Within r²SCAN0, zinc-blende InP (remark: of the electrons alone, at long wavelengths) is found to have a refractive index (RI) of 2.91 and a birefringence δ of 0.000. Measurements on it find a refractive index of 3.17 (at 1500 nm). α-GeSe (Pnma) was studied in PBE+D3 (remark: D3 may have made this false; of the electrons alone, at long wavelengths), where its refractive index (RI) equals 4.07 and its birefringence δ equals 0.262. Experiment gives GeSe (Pnma) a refractive index of 4.25 (at 589 nm). Sr2YNbO6 (P2_1/c) was studied in RPBE (remark: of the electrons alone, at long wavelengths), where its refractive index (RI) equals 2.13 and its birefringence δ equals 0.0108. Within DFT (PBE), corundum-type Mg4Ta2O9 (remark: of the electrons alone, at long wavelengths) is found to have a refractive index (RI) of 1.95 and a birefringence δ of 0.0195. Ba2ZnSi2O7 (C2/c) was studied in PBE+D3 (remark: of the electrons alone, at long wavelengths), where its refractive index (RI) equals 1.78 and its birefringence δ equals 0.0279. Within DFT (r2SCAN), Ag6Mo10O33 (P-1) (remark: of the electrons alone, at long wavelengths) is found to have a refractive index (RI) of 2.24 and a birefringence δ of 0.173. Within hybrid DFT (HSE06), wolframite-type NiWO4 (structure from r2SCAN with a Hubbard U correction) (remark: on the structure from r²SCAN+U, of the electrons alone, at long wavelengths) is found to have a refractive index (RI) of 2.22 and a birefringence δ of 0.129. Within HSE06+D3, Mn4Nb2O9 (P-3c1) (remark: D3 may have made this false; of the electrons alone, at long wavelengths) is found to have a refractive index (RI) of 2.16 and a birefringence δ of 0.0792. Within DFT (PBEsol), bunsenite (NiO) (structure from r2SCAN with a Hubbard U correction) (remark: on the structure from r²SCAN+U, of the electrons alone, at long wavelengths) is found to have a refractive index (RI) of 4.60 and a birefringence δ of 0.000. When it is measured, the refractive index is 2.26 (298 K, in the visible) and the size of the birefringence is 0.003 (at 590 nm, thin layer, single antiferromagnetic domain below Néel temperature, optic axis [111], approximate). 2H-AlN was studied in revPBE+D3 (remark: of the electrons alone, at long wavelengths), where its refractive index (RI) equals 2.12 and its birefringence δ equals 0.0532. In experiments on it, the refractive index is 2.2. tetragonal scheelite BiVO4 (I41/a) was studied in hybrid DFT (HSE06) (remark: of the electrons alone, at long wavelengths), where its refractive index (RI) equals 2.43 and its birefringence δ equals 0.170. In experiments on BiVO4 (phase not stated), the refractive index is 2.45 (single crystal, at 670 nm, mean refractive index). ceria (CeO2) (Fm-3m) was studied in B3LYP (remark: of the electrons alone, at long wavelengths), where its refractive index (RI) equals 2.44 and its birefringence δ equals 0.000. In the lab, CeO2 (Fm-3m) shows a refractive index of 2.2 (cubic, at 5000 nm). Within r²SCAN+rVV10 with independent particles and HSE06's gap, at 589 nm, orthorhombic CuGeO3 (Pmma) (geometry from r2SCAN plus rVV10 nonlocal correlation) is found to have a refractive index (RI) of 1.94 and a birefringence δ of 0.182. CaTa4O11 (P6_322) was studied in revPBE+D3 (remark: of the electrons alone, at long wavelengths), where its refractive index (RI) equals 2.26 and its birefringence δ equals 0.0643. Within B3LYP, rutile-type MnF2 (remark: of the electrons alone, at long wavelengths) is found to have a refractive index (RI) of 1.52 and a birefringence δ of 0.0256. In the lab, MnF2 (P42/mnm) shows a refractive index of 1.4 (single crystal, at 6000 nm) and a size of the birefringence of 0.029 (at 632 nm). calcite (CaCO3) was studied in PBE+D3 (remark: of the electrons alone, at long wavelengths), where its refractive index (RI) equals 1.66 and its birefringence δ equals 0.190. Measurements on CaCO3 (R-3c) find a refractive index of 1.6 (powder, chalk) and a size of the birefringence of 0.17 (calcite, at 589 nm). Within revPBE+D3, rock-salt PbSe (remark: of the electrons alone, at long wavelengths) is found to have a refractive index (RI) of 4.62 and a birefringence δ of 0.000. When PbSe (Fm-3m) is measured, the refractive index is 4.59 (at 3000 nm, average of several specimens, reflection). Within hybrid DFT (HSE06), Ba3MgNb2O9 (P-3m1) (remark: of the electrons alone, at long wavelengths) is found to have a refractive index (RI) of 2.06 and a birefringence δ of 0.0286. α-LiIO3 was studied in revPBE+D3 (remark: of the electrons alone, at long wavelengths), where its refractive index (RI) equals 1.99 and its birefringence δ equals 0.134. When it is measured, the refractive index is 1.883 (hexagonal, at 633 nm) and the size of the birefringence is 0.15 (α, single crystal, approximate, no - ne). Within RPBE, K2Mo3O10 (C2/c) (remark: it relaxed far from the starting structure; of the electrons alone, at long wavelengths) is found to have a refractive index (RI) of 1.69 and a birefringence δ of 0.104. antifluorite Mg2Ge (Fm-3m) was studied in HSEsol (remark: of the electrons alone, at long wavelengths), where its refractive index (RI) equals 3.65 and its birefringence δ equals 0.000. When it is measured, the refractive index is 3.9 (at 550 nm, approximate value). KIO4 (I41/a) was studied in DFT (PBE) (remark: of the electrons alone, at long wavelengths), where its refractive index (RI) equals 1.63 and its birefringence δ equals 0.0336. In experiments on it, the refractive index is 1.6205 (tetragonal, at 589 nm). DyFeO3 (Pnma) was studied in B3LYP (remark: of the electrons alone, at long wavelengths), where its refractive index (RI) equals 2.30 and its birefringence δ equals 0.0592. In the lab, it shows a size of the birefringence of 0.034 (orthorhombic perovskite, at 633 nm). Within DFT (PBE), Ba3ZnSb2O9 (P63/mmc) (remark: of the electrons alone, at long wavelengths) is found to have a refractive index (RI) of 2.09 and a birefringence δ of 0.0439.